DFT results

We ran HSE03 on BaMnSb2 (#139) and found that its net magnetization is 0.00 μB per atom.

When ZnSnO2 (P4mm) is calculated with PBE+D3(BJ) (remark: doubtful), the harmonic mean of the directional hole effective masses is 1.098 m_0.

When BaBrI (#216) is calculated with PBE+D3, the lowest q = 0 optical phonon frequency ν_opt (minus sign if imaginary) is 75.40 cm-1.

We ran GGA-PBE on D022-TiGa3 (-2% strain applied along the [110] axis) and found that its cell length a is 3.767 angstrom, its length of lattice vector c is 8.853 angstrom, its calculated density is 6.797 g/cm^3, its ⟨dNN⟩ is 2.635 angstrom, its shortest Ti nearest-neighbour distance is 2.635 angstrom and its longest center-to-vertex distance in the Ti coordination polyhedron is 2.906 angstrom. Experiment gives unstrained TiGa3 (I4/mmm) a = 3.795, c = 8.748 Å (diffraction).

We ran MACE-MPA-0 (machine-learned potential) on Zn6TeSe5 (#155) (remark: without LO-TO splitting) and found that its highest-frequency Γ mode without LO–TO splitting is 174 cm-1.

We ran PBE+U on GdFe6Ge5Si (Cmcm) and found that its net magnetization is 0.30 μB per atom.

When a 2D sheet of ordered SnS0.5Te0.5 is calculated with PET-OMat-S (machine-learned potential), the lowest q = 0 optical phonon frequency ν_opt (minus sign if imaginary) is -99.66 cm-1.

When Sc2InN3 (Immm) is calculated with GGA-PBE, the lowest q = 0 optical phonon frequency ν_opt (minus sign if imaginary) is 129.3 cm-1 and the mean clamped-ion dielectric constant is 9.550.